{"formula": "SnGeSe2", "sg": "Pmc21", "case": "-3% uniaxial strain along [100]", "xc": "rVV10", "theoretical band gap [eV]": 0.5}
{"formula": "Cu6TaTi", "sg": "Pmm2", "xc": "r2SCAN meta-GGA", "largest Ti–ligand distance in the first coordination shell [Å]": 2.753}
{"formula": "AgCuInIr", "sg": "Pmmm", "case": "-0.75% biaxial strain in the (001) plane", "xc": "WC", "theoretical band gap [eV]": 0.0}
{"formula": "C4Si3Sn", "sg": "P-43m", "case": "+1.6% uniaxial strain along [111], other dimensions held", "xc": "DFT (PBEsol)", "average electron effective mass [m₀]": 0.49}
{"formula": "CdMnTe2", "sg": "I-42d", "xc": "DFT (PBE)", "net spin moment [μB per atom]": 0.0}
{"formula": "Se4SnTa", "case": "two-dimensional (2D) nanosheet, +3% uniaxial strain along a shortest lattice vector", "xc": "r2SCAN meta-GGA", "theoretical band gap [eV]": 0.0}
{"formula": "CdMg3S4", "sg": "P3m1", "xc": "DFT (PBEsol)", "theoretical min. direct gap [eV]": 2.075}
{"formula": "Al3InN4", "sg": "Pm", "case": "+3% biaxial strain in the (001) plane", "xc": "DFT (PBE)", "atomic volume [Å³/atom]": 12}
{"formula": "MnNbO8Ta2", "sg": "Imm2", "xc": "optB88-vdW", "remark": "not the ground state", "net spin moment [μB per atom]": 0.3}
{"formula": "N2OSi2", "sg": "Cmc2_1", "xc": "PET-OMAD-S (machine-learned potential)", "remark": "without LO-TO splitting", "highest phonon wavenumber at q = 0 (without LO–TO splitting) [cm⁻¹]": 1055}
{"formula": "Cd2Te5Zn3", "sg": "R3m", "xc": "DFT (PBEsol)", "density [g/cm3]": 5.787, "mean nearest-neighbor separation [Å]": 2.666, "lattice constant a [Å]": 4.398, "cell length c [Å]": 54.42, "avg. NN distance at the Te site (4 neighbors) [Å]": 2.705}
{"formula": "Cl6Cs2PbSn", "sg": "P4/mmm", "xc": "PET-OMat-S (machine-learned potential)", "bulk modulus K [GPa]": 22}
{"formula": "InGaS2", "sg": "R3m", "xc": "PBE+D3(BJ)", "lattice constant a [Å]": 3.723, "cell length c [Å]": 23.63, "density [g/cm3]": 4.367, "mean nearest-neighbor separation [Å]": 2.441, "min. Ga–1NN distance [Å]": 2.382, "largest Ga–ligand distance in the first coordination shell [Å]": 2.625}
{"formula": "GeO4Sn", "sg": "P2/c", "case": "-1% biaxial strain in the (001) plane", "xc": "DFT (PBE)", "strain energy [meV atom⁻¹]": 2.392, "mean in-plane stress σ∥ (positive = tensile) [GPa]": -3.350}
{"formula": "CoFeMn", "sg": "I4mm", "case": "-2% uniaxial strain along [100]", "xc": "DFT (PBE)", "D(E) averaged from about 0.2 eV below to about 0.2 eV above EF [states/eV per atom]": 1.170, "Fermi-surface average of vF [10⁵ m/s]": 2.807, "spin polarisation near the Fermi level [%]": 34.96, "largest local spin magnetic moment μ_spin [Bohr magnetons]": 2.331}
{"formula": "SnMoTe4", "case": "sheet", "xc": "r2SCAN meta-GGA", "workfunction [eV]": 5.0}
{"formula": "Au2Na", "sg": "Fd-3m", "xc": "r2SCAN meta-GGA", "atomic volume [Å³/atom]": 20, "observed": "volume = 20.16 Å³/atom (diffraction)"}
{"formula": "PdTe2", "sg": "P-3m1", "xc": "WC", "D(E) averaged from about 0.2 eV below to about 0.2 eV above EF [states/eV per atom]": 0.494}
{"formula": "CrGeTe3", "case": "two-dimensional (2D) nanosheet", "xc": "DFT (PBEsol)", "valence band maximum below the vacuum level [eV]": 4.9}
{"formula": "AgMn3Zn2", "sg": "Cmmm", "xc": "DFT (PBE)", "theoretical band gap [eV]": 0.0}
{"formula": "Ge2VZr", "sg": "Cmmm", "case": "at 5 GPa", "xc": "DFT (PBE)", "atomic volume [Å³/atom]": 16}
{"formula": "rutile-type F2V", "case": "+1% biaxial strain in the (001) plane", "xc": "DFT (PBE)", "relative change in the (001) interplanar spacing [%]": -0.841}
{"formula": "ZrTi3O8", "sg": "Cmmm", "case": "+4.5% shear strain between [100] and [010]", "xc": "DFT (PBE)", "harmonic mean of the directional hole effective masses [m₀]": 3.567}
{"formula": "Fe3In2O9Sc", "sg": "Cmc2_1", "xc": "r2SCAN meta-GGA", "theoretical band gap on the k-point mesh, which may exceed the true gap (0 if below 0.1 eV) [eV]": 0.80}